Calculated properties

1. cubic K3Sb, under an applied pressure of 2 GPa: DFT (LDA) calculated VBM–CBM gap 1.30 eV; vs lab value: K3Sb (cubic, Fm-3m): band gap 1.4 eV (p-type photocathode)
2. HfZrCl8 in P2, at 8 GPa: PBE+rVV10L calculated VBM–CBM gap 2.90 eV
3. In6TeO12 in R-3: HSEsol calculated VBM–CBM gap 2.57 eV
4. HgZnGaSb2 in P2/m, under an applied pressure of 8 GPa: DFT-PBE calculated VBM–CBM gap 0.00 eV
5. Si2GeO6 in C222, +1.5% equibiaxial strain in (001): HSE06@PBE calculated VBM–CBM gap 6.51 eV
6. MgGeO2 in P4mm, under an applied pressure of 1 GPa: r2SCAN+rVV10 calculated VBM–CBM gap 1.65 eV
7. rutile-type SiO2, under an applied pressure of 6 GPa: DFT-PBE calculated VBM–CBM gap 5.33 eV; vs lab value: SiO2 (P42/mnm) at ambient pressure: optical gap 8.75 eV (single crystal, 290 K, optical absorption threshold)
8. ZrNb2CN2 in P-3m1: DFT-r2SCAN calculated VBM–CBM gap 0.00 eV
9. HfSiO4 in P2: DFT-PBEsol calculated VBM–CBM gap 4.73 eV; vs lab value: HfSiO4 (amorphous): band gap 6.0 eV
10. InNbO2 in R-3m, in the ErNbO2 lattice: DFT-PBEsol calculated VBM–CBM gap 0.00 eV
11. Mg3ZnS4 in R-3m, under an applied pressure of 6 GPa: DFT-HSE06 calculated VBM–CBM gap 2.94 eV
12. MgZn5S4Te2 in P3m1, +3% equibiaxial strain in (0001): HSE06@PBE calculated VBM–CBM gap 1.19 eV
13. Sn2S3Se, two-dimensional crystal: DFT-PBE calculated VBM–CBM gap 1.10 eV
14. KNaNiF4 in Fmm2, -0.5% equibiaxial strain in (001): DFT-r2SCAN (remark: doubtful) calculated VBM–CBM gap 3.42 eV
15. SbB2N3 in R-3c: DFT (LDA) calculated VBM–CBM gap 0.00 eV
16. WMo3S8 in Pmm2, -0.75% equibiaxial strain in (010): r2SCAN+D3(BJ) calculated VBM–CBM gap 1.02 eV